Simulation summary

1. full-Heusler GeMnNi₂, (1 1 0) surface, film thickness 6.2 Å: DFT-PBE net magnetic moment μ 1.1 μ_B/atom
2. PbCdSe2 (Pmn21): DFT-PBEsol lattice parameter a 4.025 Å, length of lattice vector b 7.248 Å, lattice parameter c 7.179 Å, mass per unit volume 7.572 g/cm³, mean distance to the closest neighbouring atom 2.811 Å, minimum nearest-neighbour distance 2.758 Å
3. Co₄Ni₃Si₄V (Pm, No. 6), substitutional Al impurity at the Ni site (site 2 of 3), 1/6 substitution: DFT-r2SCAN DOS near EF (about ±0.4 eV) 0.696 states/eV per atom
4. Ge3TiO8 (C2/m), Bi substituting for Ge (site 1 of 2), 11.1% Bi: DFT-r2SCAN (remark: doubtful: the cells may be in different spin or electronic states, so their differences needn't come from the stated change) calculated largest gap near EF 0.759 eV
5. O₂Ti(B): MACE-MPA-0 (machine-learned potential) atomic volume 12 Å³ per atom [expt.: TiO2 (P42/mnm): volume = 10.41 Å³/atom (diffraction)]
6. Hf2TiCN2 (P3m1), B substituting for C, 1 in 4: DFT-r2SCAN DOS near EF (about ±0.4 eV) 0.271 states/eV per atom
7. Co₂PdPt (Pmmm, No. 47), (1 1 0) surface, film thickness 6.5 Å: WC DOS near EF (about ±0.2 eV) 1.210 states/eV per atom, near-EF spin polarization -69.30 %, largest on-site spin moment 2.047 Bohr magnetons
8. AuAg, (11-20) film, about 9 Å thick ({110} on the underlying cubic axes), with Hg for the outermost Ag: DFT-PBEsol mean distance to the closest neighbouring atom 2.811 Å, separation of the outermost nuclei along the surface normal 7.488 Å, first-neighbor distance from a substitutional site to the film's host atoms 2.881 Å
9. ordered W₀.₅Mo₀.₅ (C2/m, No. 12), substitutional Ta impurity at the W site (next to 4 Mo and 4 W), 1/12 substitution: SevenNet-l3i5 (machine-learned potential) substitutional energy -0.5 eV
10. MoRuV₂ (Fm3̄m, No. 225), (1 1 0) surface, film thickness 8.5 Å: DFT (LDA) DOS near EF (about ±0.2 eV) 0.876 states/eV per atom
11. ordered MnSe₀.₅Te₀.₅ (P4mm, No. 99): DFT (LDA) (remark: doubtful: it includes the strain energy of another functional's geometry) formation energy 0.0 eV atom⁻¹
12. AsMnSbTi (P3m1, No. 156), (112̄0) surface, film thickness 7.5 Å: MACE-MPA-0 (machine-learned potential) surface energy 1.1 J/m²
13. CHf₂N₂Zr (P3̄m1, No. 164), (101̄0) surface, film thickness 5.6 Å: DFT-PBEsol mean distance to the closest neighbouring atom 2.061 Å, film thickness t from the outermost nuclear positions 4.186 Å, minimum nearest-neighbour distance 2.026 Å
14. Ge₄N₈SiSn (R3m, No. 160): PET-OMat-S (machine-learned potential) polycrystalline transverse sound velocity 4.972 km/s, θD from elastic constants 747.1 K
15. chloromagnesite (Cl₂Mg), neutral Cl vacancy, 36 atoms per supercell: LAK calculated largest gap near EF 3.521 eV, calculated ε(lowest unoccupied) − ε(highest occupied) 1.519 eV [expt.: undoped Cl2Mg (R-3m): band gap = 7.5 eV (estimated from Cl K X-ray emission and absorption spectra)]
16. Fe₃Ge (Pm3̄m, No. 221), (1 1 1) surface, film thickness 10.5 Å: DFT (LDA) workfunction 4.5 eV
17. Cs₂KRbS₆ (Cm, No. 8), (0 1 0) surface, film thickness 11.4 Å: DFT-PBEsol E_vac − E_VBM 4.5 eV
18. rock-salt ClCs, (0 0 1) surface, film thickness 13.8 Å: r2SCAN+D3(BJ) E_vac − E_CBM 0.6 eV
19. CZn₂ (P4₂/mnm, No. 136), (0 0 1) surface, film thickness 8.2 Å: DFT-PBEsol surface energy 1.5 J/m²
20. Pb3SeTe2 (P-3m1), (10-10) surface, 15.5 Å film: MACE-MPA-0 (machine-learned potential) surface energy 0.3 J/m²
21. wurtzite AlSb (P63mc): MACE-MPA-0 (machine-learned potential) atomic volume 30 Å³ per atom [expt.: AlSb (F-43m): volume = 28.86 Å³/atom (diffraction)]
22. cubic Ag2O (Pn-3m), (111) surface, 8.1 Å film: DFT-r2SCAN surface energy 0.7 J/m²
23. ordered In₀.₅Al₀.₅As (Cm, No. 8): DFT-PBEsol electron band mass 0.05 mₑ
24. Fe₆PdPt (P4/mmm, No. 123), neutral antisite Pt on the Pd sublattice, 32-atom host supercell, chemical potentials taken from the elemental phases: PET-OMat-S (machine-learned potential) formation energy E_f -0.6 eV
25. ordered InAs₀.₅P₀.₅ (P4̄m2, No. 115): r2SCAN0 (remark: doubtful: it includes the strain energy of another functional's geometry) InAs–InP mixing energy (F4̄3m endmembers as reference) 5.238 meV atom⁻¹
26. SnPtS4 (P2/m), sheet, 2 layers: PBE+D3(BJ) calculated electronic band gap 1.3 eV
27. AlLaO₆Y₂ (R3, No. 146), substitutional Bi impurity at the Y site (site 1 of 2), 1/6 substitution: DFT-PBEsol calculated largest gap near EF 3.111 eV, calculated ε(lowest unoccupied) − ε(highest occupied) 3.111 eV
28. ordered In₀.₅Ga₀.₅S (R3m, No. 160), two-dimensional crystal, 1 ML: PET-OMat-S+D3(BJ) (machine-learned potential) energy of cleavage 0.3 J/m²
29. Al₆NbTi (C2/m, No. 12), neutral interstitial H, 24-atom host supercell, chemical potentials taken from the elemental phases: PET-OMat-S (machine-learned potential) formation energy E_f 0.3 eV
30. ordered Ge₀.₇₅Si₀.₂₅O₂ (Cmmm, No. 65), substitutional Sb impurity at the Si site, 1/4 substitution: DFT-PBE lattice parameter a 6.323 Å, length of lattice vector b 6.344 Å, lattice parameter c 5.805 Å, average of the 6 shortest interatomic distances from the doping site 2.011 Å, relative change in volume per atom 4.390 %
31. Hf₂P₃Ti₂ (R3, No. 146), neutral Hf vacancy (next to 6 P and 3 Ti), 28-atom host supercell, chemical potentials taken from the elemental phases: DFT-PBE formation energy E_f 2.1 eV
32. Mo₂NbS₈W (Pmm2, No. 25), substitutional As impurity at the S site (next to 1 Mo and 2 Nb), 1/16 substitution: rev-vdW-DF2 lattice parameter a 3.201 Å, length of lattice vector b 12.32 Å, lattice parameter c 5.556 Å, average of the 3 shortest interatomic distances from the doping site 2.624 Å, relative change in volume per atom 0.777 %